Simulation summary

When Au2ZnAl2 (010) [#59] (10.8 Å thick film) is calculated with r2SCAN+rVV10+SOC (remark: doubtful), the electronic density of states near the Fermi level (within about 0.2 eV) is 0.257 states/eV per atom.
We ran rev-vdW-DF2 on HfTe3 [P21/m] and found that its E_form is -0.72 eV per atom.
When CuAu2Te4 [#12] is calculated with HSE06 (remark: doubtful: it includes the strain energy of another functional's geometry), the E_form is 0.02 eV per atom.
When the (11-20) surface of In5NP4 [R3m] (8.1 Å film) is calculated with HSE06, the calculated minimum vertical band gap is 1.540 eV.
When La3SiN3O2 [#42] is calculated with LAK, the calculated widest gap in the density of states around E_F is 1.979 eV and the calculated energy gap between occupied and unoccupied states is 1.979 eV.
We ran TM on a Li(Sc) center in rock-salt ScS (12.5% Li substitution) and found that its electronic density of states near the Fermi level (within about 0.4 eV) is 0.455 states/eV per atom.
When a Va(V)^× center (3-fold site) in Ta2NbV3N6 [#174] (36-site supercell) is calculated with r2SCAN, the average outward breathing displacement of the defect's nearest neighbours is 0.064 Å and the greatest distance moved by any host atom is 0.137 Å.
When the (100) surface of CdHg2SeTe2 [Imm2] (4.5 Å film) is calculated with HSE06, the calculated minimum vertical band gap is 1.827 eV.
We ran MVS on a Be(Si) center (site 2 of 2) in SiO2 [#19] (12.5% Be substitution) and found that its net spin magnetic moment per cell is 2.002 μB and its maximum spin magnetic moment on a single atom is 0.429 μB.
We ran optB88-vdW on a Li(i)^× center in SrBiO3 [#146] (30-atom supercell, referenced to the pure elements) (remark: doubtful: it includes the strain energy of another functional's geometry) and found that its formation enthalpy is -1.79 eV.
We ran rev-vdW-DF2 on a Va(N)^× center in Sr6AuN [#12] (32-atom supercell, referenced to the pure elements) (remark: doubtful: it includes the strain energy of another functional's geometry) and found that its formation enthalpy is 1.57 eV.
We ran r2SCAN+D4 on ZnPSeS2 [#12] and found that its atomic volume is 21.1 A^3/atom.
When an Au(Se) center (site 1 of 2) in epsilon-InSe [#187] (1/16 substitution) is calculated with optB88-vdW (remark: doubtful: it includes the strain energy of another functional's geometry), the ΔE_sub is 1.87 eV.
When a Ru(Si) center in diamond cubic Si [#227] (1/54 substitution) is calculated with PBEsol+DMFT, the largest long-lived d-shell local moment in the paramagnetic state is 0.000 μB and the largest instantaneous d-electron local moment is 1.331 μB.
We ran GAM on Hf2Zr2PtCu [#6] (remark: doubtful: it includes the strain energy of another functional's geometry) and found that its formation energy referenced to the Cmmm phases of Hf4PtCu and Zr4PtCu is 2.734 meV/atom.
When ordered Ga0.2Al0.8As0.2Sb0.8 (010) [#44] (10.7 Å thick film) is calculated with HSE06, the specific surface energy is 0.66 J m-2.
We ran LDA+U on K2NiO2 (110) [#139] (11.1 Å thick film) and found that its maximum spin magnetic moment on a single atom is 1.368 μB.
We ran r2SCAN+D3(BJ)-ATM on a Va(S)^× center (site 2 of 6) in ordered Hf0.6Zr0.4S1.2Se0.8 [#156] (45-atom supercell, referenced to the pure elements) (remark: doubtful: it includes the strain energy of another functional's geometry) and found that its formation enthalpy is 4.04 eV.
We ran r2SCAN on the (100) surface of Rh3Pt7 [C2/m] (6.9 Å film) and found that its specific surface energy is 2.20 J m-2.
When YbBr2 (001) [#60] (10.8 Å thick film) is calculated with HSE12s, the calculated VBM–CBM gap is 4.03 eV.
We ran r2SCAN+rVV10 on Co5Ni3Si4 [Pm] and found that its electronic density of states near the Fermi level (within about 0.4 eV) is 0.765 states/eV per atom.
We ran OFR2 on the (10-10) surface of NbTi2C3 [P-3m1] (10.7 Å film) and found that its E_vac − E_F is 3.97 eV.
When Sc3Te2S2 [#2] is calculated with r2SCAN, the electronic density of states near the Fermi level (within about 0.4 eV) is 0.328 states/eV per atom.
We ran r2SCAN on SrCu3 [#194] and found that its electronic density of states near the Fermi level (within about 0.2 eV) is 0.378 states/eV per atom.
When Ta2NbW3 (010) [#65] (6.8 Å thick film) is calculated with r2SCAN, the electronic density of states near the Fermi level (within about 0.2 eV) is 0.927 states/eV per atom.
We ran r2SCAN on Sr3SiO [#62] and found that its calculated minimum vertical band gap is 0.575 eV. As measured, it has a band gap of 0.84 eV (powder, diffuse reflectance).
We ran PBEsol on WRh2 (010) [#62] (8.7 Å thick film) and found that its E_vac − E_F is 5.13 eV.
We ran rVV10 on Cr substituting for Sn (site 1 of 2) in TiSn3S8 [C2/m] (1 in 6) (remark: doubtful: it relaxed to a cell whose proportions differ from the given one's by over 8%) and found that its electronic density of states near the Fermi level (within about 0.4 eV) is 0.304 states/eV per atom, its spin polarisation near the Fermi level is 33.02 %, its net spin magnetic moment per cell is 2.429 μB and its maximum spin magnetic moment on a single atom is 2.493 μB.
We ran r2SCAN on ordered Hf0.875Ti0.125C [#123] and found that its electronic density of states near the Fermi level (within about 0.4 eV) is 0.128 states/eV per atom.
When the (001) surface of CoPSe [P213] (13.8 Å film) is calculated with PBEsol, the electron affinity is 4.84 eV.
We ran r2SCAN on NiAs-type IrSb (11-20) (12.0 Å thick film) and found that its calculated VBM–CBM gap is 0.00 eV.
When CrMnSb2O8 (100) [#65] (9.6 Å thick film) is calculated with HSE12s (remark: not the ground state), the E_vac − E_F is 5.97 eV.